At the PBE0@PBE level, the tetragonal BrClNa2 (110) surface [P4/mmm] (14.4 Å film) shows a theoretical band-gap energy of 6.60 eV.

At the HSE06@PBE level, the rhombohedral KS2Y (11-20) surface [R-3m] (10.1 Å film) shows a theoretical band-gap energy of 3.22 eV. Experimentally, KS2Y (R-3m) has a band gap of 4.01 eV (doped, band edge in photoluminescence excitation).